Simulation summary

| compound | space group | case | measured | method | remark | result |
|---|---|---|---|---|---|---|
| CoNi2 | Fm-3m, #225 | - | - | SevenNet-0 (machine-learned potential) | - | softest optical mode frequency at q = 0 (negative if unstable) 179.3 1/cm |
| NaPt2S3 | R-3m, #166 | - | - | DFT-r2SCAN | - | E_form -0.74 eV/atom |
| Ti2Nb2VN5 | I4mm | +1% biaxial strain in the (100) plane | - | SCAN | - | calculated band gap 0.00 eV |
| Se | P3121, #152 | uniaxial strain ε = -1% along [11-20] | - | r2SCAN+D3(BJ) | doubtful: it relaxed to a cell whose proportions differ from the given one's by over 8% | me* 0.21 m₀ |
| NiAs-type CrSb | - | under biaxial strain of +1.2% in the (10-10) plane | unstrained CrSb (P63/mmc): volume = 19.88 Å³/atom (diffraction) | PET-OMat-S (machine-learned potential) | - | volume per atom 20.8 Å^3/atom |
| BrClO2Sb2 | - | 2D sheet, uniaxial strain of +1.2% in the sheet plane, transverse to the shortest primitive vector | - | DFT-PBEsol | - | ionization potential 6.68 eV |
| khatyrkite (Al2Cu) | - | - | - | optB86b-vdW | doubtful: the k-mesh, or the interpolation on it, may be too coarse | DOS near EF (about ±0.2 eV) 0.340 states/eV per atom |
| N5Ta4W | P-6m2, #187 | uniaxial strain ε = -2% along [0001] | - | DFT-r2SCAN | - | unit-cell edge length a 2.945 Å; length of lattice vector c 14.09 Å; density ρ 15.34 g/cm^3; mean NN distance 2.203 Å; shortest N–X distance (X in the first shell) 2.183 Å; distance from N to its farthest first-shell neighbor 2.218 Å |
| cubic perovskite BaO3Ru | Pm-3m, #221 | - | - | DFT-PBEsol | - | compression modulus 173 GPa |
| Al2O3 | R-3, #148 | uniaxial strain ε = +2% along [0001] | unstrained Al2O3 (corundum, R-3c): size of the birefringence = 0.008 (single crystal, visible); unstrained Al2O3 (phase not stated): electronic permittivity = 3.1 (from n squared); unstrained Al2O3 (sapphire, R-3c): refractive index = 1.76 (birefringent) | DFT-r2SCAN | - | one-third of the trace of the high-frequency dielectric tensor 2.968; long-wavelength index of refraction (isotropic average) 1.723; birefringence (ne − no) -0.029 |
| Al12As9SbP2 | Pm | +1.2% biaxial strain in the (010) plane | - | DFT-PBEsol | doubtful: it includes the strain energy of another functional's geometry | E(ε) − E(0) 7.142 meV per atom |
| HfSi5C6 | P3m1 | - | - | optB88-vdW | - | harmonic average of the effective mass of holes over crystal directions 0.492 m₀ |